First-principles data

formula, space group, case, theory, remark, result, experiment
AgTlTe, Pnma, -, PET-MAD-S 1.6 (machine-learned potential), -, volume 29 Å³ per atom, volume = 27.63 Å³/atom (diffraction)
InGaSSe, -, sheet, DFT (LDA), doubtful, electron affinity χ 4.4 eV, -
ordered Hf0.5Ti0.5B2, P6/mmm, under uniaxial strain of +3.6% in the [0001] direction, LAK, -, volume 10 Å³ per atom, -
ordered YSc0.5Al0.5N2, P2/m, under an applied pressure of 6 GPa, DFT-r2SCAN, -, unit-cell edge length a 5.597 angstrom; lattice parameter b 3.230 angstrom; unit cell dimension c 5.625 angstrom; ρ 5.315 g cm⁻³; average nearest-neighbor distance ⟨dNN⟩ 2.241 angstrom; shortest Sc nearest-neighbour distance 2.233 angstrom, -
TaW3Ag, Cm, -, PET-OMAD-S (machine-learned potential), -, volume 16 Å³ per atom, -
Sc2GeHfO7, Cm, -1% (001) biaxial strain, revTPSS, -, strain energy 1.946 meV/atom; mean in-plane stress σ∥ (positive = tensile) -1.938 GPa, -
Ru4PbSi3, R3, -, DFT-PBEsol, doubtful, c44 91.24 GPa; VRH Poisson's ratio 0.311; polycrystalline P-wave velocity 5.516 km/s; S-wave velocity of the polycrystalline material 2.890 km/s; Debye temperature ΘD from the average sound velocity 395.7 K, -
TiO2, P3121, on the lattice of SnO2, GLLB-SC, -, electron effective mass 1.95 m₀, "unstrained TiO2 (anatase, I41/amd): electron mass = 1 m_e (smallest effective mass, slightly oxygen-deficient)"